Benchmark for C6H4BrClO (P21/c)

### Volume
| source | value | notes |
|---|---|---|
| expt. | 13.05 Å³/atom | 150 K, diffraction |
| r2SCAN+rVV10 | 12.59 Å³/atom | calculated |